DFT results

[r2SCAN] MoNi3 [P63/mmc, hexagonal]: formation energy per atom = 0.01 eV per atom
[PBEsol] Rb4CsH5 [R-3m]: formation energy per atom = -0.19 eV per atom
[r2SCAN+rVV10] Ge2MnTe4 [C2/m, monoclinic] (remark: doubtful: it includes the strain energy of another functional's geometry): formation energy per atom = -0.15 eV per atom
[HSE06] InAsO4 [Cmcm, orthorhombic]: bulk modulus K = 83 GPa
[HSE06] CsVSe2 [C2/c, monoclinic]: largest atomic spin magnetic moment = 1.989 μB
[r2SCAN] HgGaAlSeTe3 [P1, triclinic]: formation energy per atom = -0.49 eV per atom
[r2SCAN] MgCd2ZnO4 [Pmm2, orthorhombic]: CBM effective mass = 0.18 m_e
[r2SCAN] Pb2ScTaO6 [P4/mmm, tetragonal] (remark: doubtful): CBM effective mass = 0.47 m_e
[SevenNet-0 (machine-learned potential)] PtAlSi [P4/nmm, tetragonal] (remark: without LO-TO splitting): ω_max(Γ) = 350 cm^-1
[PET-MAD-S 1.6 (machine-learned potential)] CaZrHf2O7 [C2, monoclinic], +2% (001) biaxial strain (remark: without LO-TO splitting): ω_max(Γ) = 820 cm^-1
[PBEsol] Rb2MoCl4Br2 [I4/mmm], on the lattice of Cs2MoCl4Br2: density of states within about 0.2 eV of the Fermi energy = 0.678 states/eV per atom, spin polarization P close to the Fermi level = 100 %, largest atomic spin magnetic moment = 1.435 μB
[MS2] LaCuSn [F-43m, cubic]: density of states within about 0.2 eV of the Fermi energy = 0.117 states/eV per atom
[r2SCAN+rVV10] MnCo2Sn3 [Cmmm, orthorhombic]: volume = 17.5 Å^3/atom
[r2SCAN] PdSbAs [Pmn21, orthorhombic], +0.8% (001) biaxial strain: min. optical phonon freq. at Γ (imag. as negative) = 83.74 cm^-1
[r2SCAN] VSe [P63/mmc], -1% uniaxial strain along [0001] (remark: not the ground state): unit-cell parameter a = 3.799 Å, c-axis lattice parameter = 6.137 Å, volumetric mass density = 5.626 g/cc, mean nearest-neighbour (NN) spacing = 2.677 Å, minimum distance from Se to its nearest neighbors = 2.677 Å, longest Se bond length in the first coordination shell = 2.677 Å; vs lab value: unstrained VSe (NiAs type, P63/mmc): a = 3.66, c = 5.95 Å (298 K)
[PBEsol] Cu2Se [P43212, tetragonal]: volume = 15.8 Å^3/atom; vs lab value: Cu2Se (F-43m): volume 16.60 Å³/atom (diffraction)